* Hf2NbB6 in P6/mmm: PET-MAD-S 1.6 (machine-learned potential) V/N 9.7 Å^3/atom
* Ba$_{2}$Sr$_{4}$Bi$_{3}$O$_{2}$ in #139: MACE-MPA-0 (machine-learned potential) V/N 33.6 Å^3/atom
* KCl: PET-OMAD-S (machine-learned potential) V/N 30.4 Å^3/atom [experiment: volume = 30.94 Å³/atom (diffraction)]
* Ba3RaTe4 in Pm-3m: HSE V/N 44.7 Å^3/atom
* RbAgF2 in R-3m: PET-MAD-S 1.6 (machine-learned potential) V/N 24.6 Å^3/atom
* SnCd3SSe3 in Fmm2: r²SCAN V/N 23.3 Å^3/atom
* Sr$_{2}$CdBiSb in #36: r²SCAN V/N 34.8 Å^3/atom
* SrPtZn in #189: r2SCAN+SOC V/N 21.8 Å^3/atom
* SnCuYS3 in Ama2: MACE-MPA-0 (machine-learned potential) V/N 22.3 Å^3/atom
* Ti$_{6}$ZnAl in #200: GGA-PBEsol V/N 15.8 Å^3/atom
* V$_{5}$Se$_{2}$S$_{2}$ in #12: PET-OMat-S (machine-learned potential) V/N 15.1 Å^3/atom
* Pd7Sn7Pb in Pm: r²SCAN V/N 20.4 Å^3/atom
* Ti$_{2}$MoC$_{3}$ in #62: GGA-PBEsol V/N 9.9 Å^3/atom
* HfTi3C2N2 in R3m: GGA-PBEsol V/N 10.2 Å^3/atom
* Ga$_{2}$BN$_{3}$ in #44: r²SCAN V/N 9.4 Å^3/atom
* Co2CuAl2 in Fmmm: GGA-PBEsol V/N 11.8 Å^3/atom